First-principles data

crystal  space group  system  experiment  theory  remark  result
hcp Hf  -  -  -  MACE-MPA-0 (machine-learned potential)  without LO-TO splitting  top zone-centre optical mode 69 cm-1
MnFePt6  Fm-3m  -  -  r²SCAN  -  spin polarisation in the vicinity of the Fermi level -1.93 %; VRH shear modulus G 90.38 GPa; E_Hill 240.4 GPa; c11 318.0 GPa; c12 194.9 GPa; c44 117.0 GPa
ZrNiSn  P-62m  -  -  WC  -  density of states within about 0.2 eV of the Fermi energy 0.596 states/eV per atom
LaY2LuO6  Cm  -0.75% biaxial strain in the (100) plane  -  PBE  -  strain energy 1.444 meV atom⁻¹; average in-plane stress (tensile positive) -2.008 GPa
SiO2  P213  -  SiO2 (P42/mnm): optical gap = 8.75 eV (single crystal, 290 K, optical absorption threshold)  PBEsol  -  calculated direct band gap 5.662 eV
ordered Ge0.25Si0.75  R3m  -3% isotropic strain within the (0001) plane  -  PBE  -  atomic volume 20.3 A^3/atom
GeSi2  C2/m  -  -  GFN1-xTB (tight binding)  -  atomic volume 22.7 A^3/atom
LiNbO3  C2/m  +1.6% strain applied along the [010] axis  unstrained LiNbO3 (R3c): optical gap = 3.81 eV (powder, direct allowed Tauc fit, UV-Visible Tauc plot)  PBEsol  -  calculated band gap 3.60 eV
AlInN2  P3m1  -  -  PBE  -  atomic volume 13.3 A^3/atom
ScAl3O6  Cm  -  -  PBE  doubtful  average electron effective mass 1.26 m_e
Pb2HfSnO6  P4/m  -  -  PBEsol  -  average electron effective mass 0.28 m_e
ordered BaSi1.5Ge0.5  P-1  -  -  SevenNet-0 (machine-learned potential)  -  ΔEf -0.44 eV/atom
gamma-TiAl  -  -1.2% isotropic strain within the (100) plane  TiAl (tetragonal P4/mmm): a = 2.831, c = 4.067 Å (phase in multiphase Ta-doped Ti-Al alloy, XRD Rietveld refinement); unstrained TiAl (γ, tetragonal, P4/mmm): density = 3.84 g/cm³  PBEsol  -  c lattice constant 3.992 Å; mass density 4.001 g/cc; average nearest-neighbor distance 2.760 Å; shortest center-to-vertex distance in the Ti coordination polyhedron 2.760 Å; longest center-to-vertex distance in the Ti coordination polyhedron 2.819 Å; ε⊥ (normal to the (100) plane) 0.925 %
TiTa4NbC6  P3m1  +2.4% uniaxial strain along [0001]  -  PBEsol  -  density of states within about 0.4 eV of the Fermi energy 0.319 states/eV per atom; strain energy 8.837 meV atom⁻¹; uniaxial tensile stress (negative in compression) 10.75 GPa
ScCl3  R-3  +4.5% isotropic strain within the (0001) plane  -  HSE06+D3(BJ)  -  calculated direct band gap 5.335 eV
ZrO2  Pca21  -  volume = 11.28 Å³/atom (diffraction)  MACE-MPA-0 (machine-learned potential)  -  atomic volume 11.8 A^3/atom
TiW  Pm-3m  -  -  PBE  -  atomic volume 16.0 A^3/atom
PbCdI4  P3m1  -  -  PBEsol+D3  -  atomic volume 36.7 A^3/atom
ordered In0.25Ga0.75As0.5Sb0.5  Pm  shear strain of +2.25% between the [001] and [010] directions  -  PBE  -  strain energy 1.360 meV atom⁻¹; shear stress component 0.677 GPa
ZrPbS  P4/nmm  -4.5% isotropic strain within the (001) plane  -  PBEsol  -  N(EF) 0.411 states/eV per atom; strain energy 72.30 meV atom⁻¹; average in-plane stress (tensile positive) -13.39 GPa
NaPdNi2Sb2  Cmmm  -  -  PBE  -  ΔEf -0.18 eV/atom
BaCuF4  Cmc21  -3% uniaxial strain along [001]  unstrained BaCuF4 (Cmc21): volume = 14.46 Å³/atom (diffraction)  PBEsol  -  atomic volume 13.9 A^3/atom
KCu2NbSe4  Ama2  -2.4% biaxial strain in the (001) plane  unstrained KCu2NbSe4 (Ama2): volume = 25.42 Å³/atom (diffraction)  PBE  -  atomic volume 26.0 A^3/atom
β-MoGe2  -  -1% isotropic strain within the (001) plane  -  r²SCAN  -  density of states within about 0.2 eV of the Fermi energy 0.171 states/eV per atom; average vF 4.204 10⁵ m/s; strain energy 4.070 meV atom⁻¹; average in-plane stress (tensile positive) -4.200 GPa